When ordered Ta0.5Nb0.5Se4 (P422, tetragonal) is calculated with SevenNet-0 (machine-learned potential), the formation energy from the elements is -0.54 eV/atom. When ordered Sc0.5In0.5N (Cm, monoclinic) is calculated with SevenNet-0 (machine-learned potential), the formation energy from the elements is -0.83 eV/atom. We ran MACE-MPA-0 (machine-learned potential) on PtBi2 (I4/mmm) and found that its formation energy from the elements is -0.14 eV/atom. We ran rVV10 on GeSb2Se4 (R3m, rhombohedral) and found that its formation energy from the elements is -0.25 eV/atom. We ran DFT (PBEsol) on an isolated sheet of Ga3Te2Se and found that its formation energy from the elements is -0.37 eV/atom. As measured, GaF3 (R-3c) has a formation enthalpy of -1163 kJ/mol (hexagonal). When GaF3 (R-3c) is calculated with DFT (PBE), the formation energy from the elements is -2.58 eV/atom. When In3PAsSb (Imm2, orthorhombic) is calculated with DFT (PBE) (remark: doubtful: it includes the strain energy of another functional's geometry), the formation energy from the elements is -0.16 eV/atom. When an isolated sheet of ordered SnSe0.25S1.75 (P3m1, trigonal) (number of layers: 1) is calculated with optB86b-vdW (remark: doubtful: it includes the strain energy of another functional's geometry), the formation energy from the elements is -0.44 eV/atom. When ordered Mg0.25Zn0.75S (P-43m, cubic) is calculated with WC, the formation energy from the elements is -0.97 eV/atom. When an isolated sheet of ordered ScSbSe0.5S1.5Te is calculated with PET-MAD-S 1.6 (machine-learned potential), the formation energy from the elements is -0.99 eV/atom. We ran r²SCAN+rVV10 on Mg2ZnO3 (Immm, orthorhombic) and found that its formation energy from the elements is -2.55 eV/atom. When an isolated sheet of InTe (indium(II) telluride) (P6_3/mmc, hexagonal) (number of layers: 1) is calculated with PET-OMat-S (machine-learned potential) (remark: doubtful: it includes the strain energy of another functional's geometry), the formation energy from the elements is -0.35 eV/atom. As measured, Ga2O3 (C2/m) has a formation enthalpy of -1089 kJ/mol (298.15 K). We ran rev-vdW-DF2 on alpha-gallia (remark: doubtful: it includes the strain energy of another functional's geometry) and found that its formation energy from the elements is -2.02 eV/atom. We ran DFT-LDA on ordered Tm2Cd0.5Hg0.5S4 (F-43m, cubic) and found that its formation energy from the elements is -1.49 eV/atom. When YScN2 (P3m1, trigonal) is calculated with SevenNet-0 (machine-learned potential), the formation energy from the elements is -1.80 eV/atom. When Sc2AsPO8 (I-4m2, tetragonal) is calculated with MACE-MPA-0 (machine-learned potential), the formation energy from the elements is -2.73 eV/atom. We ran PET-OMAD-S (machine-learned potential) on ordered Sn0.2Si0.8C (Cm, monoclinic) and found that its formation energy from the elements is -0.01 eV/atom. We ran r2SCAN meta-GGA on Li2PtH4 (I4/mmm) and found that its formation energy from the elements is -0.48 eV/atom. When ordered Sc0.4In0.2Al0.4N (Imm2, orthorhombic) is calculated with DFT (PBE) (remark: doubtful: it includes the strain energy of another functional's geometry), the formation energy from the elements is -1.07 eV/atom. We ran DFT (PBEsol) on Pb3GeSi8 (Cm, monoclinic) and found that its formation energy from the elements is 0.31 eV/atom. When LaYCo2O6 (R32) is calculated with DFT (PBE), the formation energy from the elements is -2.35 eV/atom. When ordered Sc0.25Al0.75N (Cm, monoclinic) is calculated with SevenNet-l3i5+D3(BJ) (machine-learned potential), the formation energy from the elements is -1.53 eV/atom. When Na3Ag2F5 (Immm, orthorhombic) is calculated with DFT (PBE), the formation energy from the elements is -2.00 eV/atom. We ran DFT (PBEsol) on SrTaNb2C6 (Cm, monoclinic) (remark: doubtful: it includes the strain energy of another functional's geometry) and found that its formation energy from the elements is 0.14 eV/atom. When ordered Sn0.5Si0.5 (I-4m2, tetragonal) is calculated with optB86b-vdW (remark: doubtful: it includes the strain energy of another functional's geometry), the formation energy from the elements is 0.16 eV/atom. We ran rev-vdW-DF2 on ordered Hf0.5Ti0.5C (P4/mmm, tetragonal) (remark: doubtful: it includes the strain energy of another functional's geometry) and found that its formation energy from the elements is -0.94 eV/atom. We ran DFT (PBEsol) on Rb2KAsCl5F (I4mm) and found that its formation energy from the elements is -1.68 eV/atom. When ordered CdS0.5Se0.5 (P6_3mc, hexagonal) is calculated with DFT (PBEsol), the formation energy from the elements is -0.58 eV/atom. When ordered W0.5Mo0.5Se0.5Te1.5 (P2_1/m, monoclinic) is calculated with r²SCAN+rVV10, the formation energy from the elements is -0.30 eV/atom. We ran DFT (PBEsol) on Cs2Rb2Au7Sn2 (R3m, rhombohedral) and found that its formation energy from the elements is -0.31 eV/atom. We ran DFT (PBE) on NaBiS2 (sodium bismuth disulfide) (Fdd2, orthorhombic) and found that its formation energy from the elements is -0.80 eV/atom. As measured, Ge2Bi2Te5 (P-3m1) has a formation enthalpy of -210 kJ/mol (powder, 298 K, EMF of concentration cells). We ran DFT (PBEsol) on Ge2Bi2Te5 (Cm, monoclinic) and found that its formation energy from the elements is -0.10 eV/atom.